- (110) fluorite-type cobalt disilicide surface, 5.6 Å film: r2SCAN (remark: doubtful: it includes the strain energy of another functional's geometry) surface energy 1.92 J/m2
- (112̄0) rhombohedral NiCoSi₄ surface (R3̄m), 5.7 Å film: PBEsol surface energy 1.85 J/m2
- xenotime yttrium orthophosphate (I4₁/amd), neutral V_O, 36-atom cell: PBEsol calculated widest gap near the Fermi level 4.078 eV, calculated gap between filled and empty levels 4.078 eV; vs observed: undoped YPO4 (I41/amd): band gap 8.1 eV
- Ga5P2As2Sb (Imm2), (100) surface, 4.0 Å film: PBEsol surface energy 0.57 J/m2
- tetragonal Mn₃MgTe₄ (P4̄m2), neutral V_Mg, 32-atom cell, from the pure elements: PBEsol formation energy 3.13 eV
- ZnCd2Hg3Te6 (P1): r2SCAN (remark: doubtful) calculated band gap 0.39 eV
- (112̄0) rhombohedral Ba₂PCl surface (R3̄m), 6.9 Å film: r2SCAN electron affinity 2.05 eV
- (010) orthorhombic NiCoB surface (Ima2), 7.4 Å film: SevenNet-l3i5 (machine-learned potential) surface energy 3.13 J/m2
- (001) orthorhombic NaKTe surface (Pnma), 9.4 Å film: PBE surface energy 0.26 J/m2
- rocksalt magnesium sulphide (Fm3̄m): PBE lattice constant a 5.230 Å, density 2.617 g/cm³, mean distance to the nearest neighbour 2.615 Å, mean distance from S to its 6 nearest neighbours 2.615 Å; vs observed: a = 5.2 Å (cubic, 298 K), density 2.68 g/cm³ (cubic, 298 K)
- LaIrCd (P-62m): optB88-vdW density of states within about 0.4 eV of the Fermi level 0.527 states/eV per atom
- Cu3Pt (Pm-3m): MEAM (force field) energy of mixing from Pt and Cu in the Fm-3m structure -111.4 meV/atom
- (111) NaTl-type ZnLi surface, 14.2 Å film: revPBE work function 2.36 eV
- tetragonal LiGaO₂ (lithium gallium oxide) (P4/mmm), (110)-oriented surface, 6.4 Å film: HSE06@PBE calculated band gap 2.01 eV; vs observed: bulk LiGaO2 (Pna21): band gap 5.6 eV (powder, optical band gap)
- rhombohedral ZnCl₂ (zinc dichloride) (R3̄m), two-dimensional crystal, 3 layers: rev-vdW-DF2 ionization energy 7.95 eV
- monoclinic CdZnHg₃SeTe₄ (Cm): r2SCAN volume 32.7 Å³/atom
- rhombohedral GaS (gallium(II) sulfide) (R3̄m), two-dimensional crystal, 3 layers: PBE0@PBE calculated band gap 3.31 eV; vs observed: GaS (3-layer polytype, R-3m): band gap 2.55 eV (film, room-temperature photoluminescence)
- (112̄0) rhombohedral AgNaClBr surface (R3m), 6.2 Å film: HSE06 calculated smallest direct gap 3.897 eV
- Al3AsSb2 (Cm), neutral Al-on-As antisite, 30-atom cell, from the pure elements: r2SCAN (remark: doubtful: it includes the strain energy of another functional's geometry) formation energy 3.46 eV
- orthorhombic InSc₂YN₄ (Pmm2), C_N (site 1 of 4), under +2% of biaxial strain in the (001) plane (on the ordered crystal's own axes), 12.5% C: r2SCAN calculated widest gap near the Fermi level 0.674 eV, calculated gap between filled and empty levels 0.000 eV
- Ni3PtGe2Si2 (Pm): PBE density of states within about 0.4 eV of the Fermi level 0.318 states/eV per atom, energy of mixing from Ni2GeSi and Pt2GeSi in the P21/m structure -0.257 meV/atom
- (010) orthorhombic Pt₂GeSi surface (Pmc2₁), 6.1 Å film: PBE density of states within about 0.2 eV of the Fermi level 0.572 states/eV per atom
- monoclinic MgSiO₃ (magnesium metasilicate) (C2/m), (100)-oriented surface, 20.7 Å film: PBE+D3(BJ) ionization energy 6.53 eV
- monoclinic TeSeO₆ (C2): r2SCAN+D3(BJ) calculated smallest direct gap 2.982 eV
- triclinic Cs₄H₄SeS₃O₁₆ (P1): PBEsol formation energy -1.57 eV/atom
- InGaAsSb (R3m), (11-20) surface, 8.8 Å film: LDA ionization energy 4.84 eV
- trigonal ZnMgO₂ (P3m1), Cl_O (site 5 of 6), 1 in 18: PBEsol lattice constant a 3.316 Å, lattice constant c 15.61 Å, mean distance from the doped site to its 4 nearest neighbours 2.459 Å, change in volume per atom 4.416 %
- hexagonal Pt₂NaSe₃ (P6₃mc), neutral V_Pt (4-fold site), 24-atom cell, from the pure elements: PBEsol formation energy 1.73 eV
- wurtzite InN (P63mc), (11-20) surface, 3.6 Å film: PBEsol (remark: doubtful: it includes the strain energy of another functional's geometry) surface energy 1.16 J/m2
- GaAlSb2 (Cm), under -1% of biaxial strain in the (11-20) plane: PBEsol lattice constant a 7.423 Å, lattice constant b 4.358 Å, lattice constant c 7.060 Å
- Ta3WMo2 (Amm2), (010) surface, 9.6 Å film: r2SCAN mean distance to the nearest neighbour 2.613 Å, distance between the film's outermost nuclei 7.900 Å, shortest distance between two atoms 2.441 Å
- (101̄0) trigonal TaW₂ surface (P3̄m1), 7.9 Å film: r2SCAN work function 4.31 eV